Formula & Space group & System & Method & Remark & Result & lab value \\
\hline
orthorhombic NbV3Si4 & No. 47 & - & DFT-PBEsol & - & electronic DOS in a window of about ±0.2 eV centered on the Fermi energy 0.687 states/eV per atom & - \\
tetragonal InAl2PAs2 & No. 119 & - & GLLB-SC & - & conduction-band effective mass 0.15 m_0 & - \\
hexagonal Ca2H3NO6 & No. 189 & - & DFT-PBEsol & - & heat of formation -1.67 eV per atom & - \\
MgZnO2 & R-3m & +2% uniaxial strain along [1-100] & rigid-ion Morse (force field) & - & volume per atom 9.4 A^3/atom & - \\
cubic Rb2Te & No. 225 & at the lattice parameters of K2Te & DFT (LDA) & - & Hill-averaged Poisson ratio 0.424; longitudinal wave velocity of the polycrystalline aggregate 2.808 km s⁻¹; transverse elastic wave velocity in the polycrystal 1.021 km s⁻¹; elastic Debye temperature θ_D 99.55 K & - \\
Y2ScAlO6 & P4/mmm & on the lattice of La2ScAlO6 & DFT (r2SCAN) & - & conduction-band effective mass 0.54 m_0 & - \\
monoclinic CoCd3O4 & No. 6 & - & MACE-MPA-0 (machine-learned potential) & - & elastic Debye temperature θ_D 249.8 K & - \\
NiAs-type VP & - & - & DFT (r2SCAN) & doubtful: a missing or small moment may come from starting with too little spin, or none & electronic DOS in a window of about ±0.4 eV centered on the Fermi energy 0.636 states/eV per atom & - \\
layered alpha-LiAlO2 & - & - & r2SCAN+D3(BJ) & - & calculated E_g (direct) 7.901 eV & - \\
SnO & - & atomically thin sheet, uniaxial strain of +1% in the sheet plane, transverse to the shortest primitive vector & DFT-PBEsol & - & CBM depth below vacuum 3.02 eV & - \\
Si & C2/m & +1.6% biaxial strain in the (001) plane, other dimensions held & DFT (r2SCAN) & - & strain-induced change in total energy 6.591 meV per atom; mean in-plane stress (negative in compression) 3.050 GPa & - \\
Mg2TiSiO6 & Cm & - & DFT-PBEsol & - & low-frequency dielectric constant 8.8 & - \\
tetragonal Cs2AuInI6 & No. 123 & - & DFT-PBEsol & doubtful: it includes the strain energy of another functional's geometry & heat of formation -1.01 eV per atom & - \\
trigonal AgSbSeTe & No. 156 & - & DFT-PBE & without LO-TO splitting & highest Γ-point phonon frequency 146 cm-1 & - \\
Pb2SeTe & P4/mmm & P2/m order with 67% unlike pairs & PET-MAD-S 1.6 (machine-learned potential) & - & energy relative to the ordered R-3m structure 27.83 meV per atom & - \\
tetragonal CrAuZn2 & No. 123 & - & LDA (VWN) & not the ground state & magnetic moment per atom 0.77 μ_B/atom & - \\
B2 FeRh & Pm-3m & - & AM05 & - & magnetic moment per atom 2.11 μ_B/atom & saturation moment per atom = 1.85 μB (CsCl-type, polycrystal, 52.0 at.% Rh; high-temperature ferromagnetic phase, extrapolated to 0 K, magnetization) \\
trigonal CdZrCSe & No. 156 & [0001] axis strained uniaxially by +2% & DFT-PBE & without LO-TO splitting & highest Γ-point phonon frequency 728 cm-1 & - \\
rhombohedral Te3MoO12 & No. 148 & - & HSE06@PBE & - & calculated band-gap energy 3.22 eV & - \\
HfZr3O8 & P-4m2 & - & DFT-PBEsol & - & volume per atom 11.0 A^3/atom & - \\
rhombohedral ZnSnN2 & No. 166 & - & DFT (LDA) & - & volume per atom 10.7 A^3/atom & - \\
triclinic AlCu & No. 2 & [001] axis strained uniaxially by +2% & CHGNet 0.3.0 (machine-learned potential) & - & volume per atom 14.1 A^3/atom & unstrained AlCu (C2/m): volume = 14.03 Å³/atom (diffraction) \\
trigonal Ba2OTe & No. 156 & - & PBEsol+D3 & - & heat of formation -1.78 eV per atom & - \\
L11 CuNi & - & - & revTPSS & doubtful & electronic DOS in a window of about ±0.2 eV centered on the Fermi energy 0.801 states/eV per atom & - \\
rhombohedral GaBP2 & No. 160 & - & DFT-PBEsol & - & transverse elastic wave velocity in the polycrystal 4.620 km s⁻¹; elastic Debye temperature θ_D 607.9 K & - \\
MnP-type NiSi & No. 62 & - & DFT-PBEsol & doubtful: it includes the strain energy of another functional's geometry & heat of formation -0.58 eV per atom & formation enthalpy = -85.3 kJ/mol (298 K) \\
In2SbCl & - & atomically thin sheet & vdW-DF-C09 & doubtful & CBM depth below vacuum 3.52 eV & - \\
rhombohedral LuNiFeO4 & No. 160 & biaxial ε_∥ = -3%, (0001) plane & DFT-PBE & - & volume per atom 11.4 A^3/atom & - \\
cubic MgZnGa4O8 & No. 216 & biaxial ε_∥ = -2.4%, (110) plane & DFT-PBE & - & strain-induced change in total energy 12.89 meV per atom; mean in-plane stress (negative in compression) -7.801 GPa & - \\
α-FeSO4 & - & [100] axis strained uniaxially by -2.4% & MACE-MPA-0 (machine-learned potential) & - & volume per atom 12.3 A^3/atom & unstrained FeSO4 (Pnma): volume = 11.81 Å³/atom (293 K, diffraction) \\
W3MoO12 & Pmm2 & +0.75% biaxial strain in the (001) plane & HSE06@PBE & - & calculated E_g (direct) 1.959 eV & - \\
cubic Ba2AlTaO6 & No. 225 & - & DFT-PBEsol & - & Hill-averaged Poisson ratio 0.251; longitudinal wave velocity of the polycrystalline aggregate 6.421 km s⁻¹; transverse elastic wave velocity in the polycrystal 3.703 km s⁻¹; elastic Debye temperature θ_D 527.1 K & - \\